| Compound | Space group | System | Method | Remark | Result | measured |
|---|---|---|---|---|---|---|
| lead(II) bromide (PbBr2) | - | two-dimensional crystal | HSE06@PBE | - | E_vac − E_CBM 4.0 eV | - |
| GaInAg2Se4 | I-4 | 1/1 superlattice | PBEsol | - | atomic volume 26 Å³ per atom | - |
| dicalcium nitride (Ca2N) | R-3m | - | PET-OMat-S (machine-learned potential) | - | atomic volume 24 Å³ per atom | volume = 24.02 Å³/atom (298 K, diffraction) |
| CrMoN2 | P3m1 | 2 + 2 superlattice | SevenNet-0 (machine-learned potential) | - | bulk elastic modulus 310 GPa | - |
| Al2TeSe | - | two-dimensional crystal, parallel bilayer, Se-on-Al stacking | HSE06@PBE | - | calculated E_g 2.0 eV | - |
| Sn2CuAg5 | Pmm2 | - | PET-MAD-S 1.6 (machine-learned potential) | - | ΔE_f 0.1 eV/atom | - |
| V4C2AsP | P-3m1 | 2 + 2 superlattice | PET-OMAD-S (machine-learned potential) | - | Voigt–Reuss–Hill shear modulus 134.9 GPa; VRH Young's modulus 333.7 GPa; Poisson's ratio from the Hill-averaged bulk and shear moduli 0.237; polycrystalline P-wave velocity 7.938 km/s; aggregate shear-wave velocity V_S 4.660 km/s; elastic Debye temperature θ_D 688.4 K | - |
| platinum(IV) oxide (PtO2) | - | two-dimensional crystal, 2L, θ = 0°, O aligned over a deeper O atom | LDA | - | ionization potential (IP) 7.0 eV | - |
| gallium(III) nitride (GaN) | P6_3/mmc | - | PBE | - | hole effective mass m_h* harmonically averaged over directions 0.328 m_0 | GaN (wurtzite, P63mc): hole mass = 0.8 m_e (approximate) |
| thiogallate-type cadmium thioaluminate | - | - | PBEsol | doubtful: it includes the strain energy of another functional's geometry | ΔE_f -1.0 eV/atom | - |
| In2Au3Ag3 | P-6m2 | - | PBEsol | doubtful: the average over energy may be far from the value at the Fermi level itself, and can even change the other way | DOS near E_F (about ±0.4 eV) 0.311 states/eV per atom | - |
| In2EuSi2 | P4mm | - | PBE | - | magnetic moment per atom 1.4 μB per atom | - |
| Cd2K2PSb | P3m1 | - | PBE | - | ΔE_f -0.3 eV/atom | - |
| ZrHf2CN2 | P3m1 | - | PET-OMat-S (machine-learned potential) | - | atomic volume 12 Å³ per atom | - |
| CrV | P4/mmm | 3/3 superlattice | LDA | - | atomic volume 12 Å³ per atom | - |
| Fe2SbSe | P-6m2 | - | HSE06 | - | magnetic moment per atom 1.1 μB per atom | - |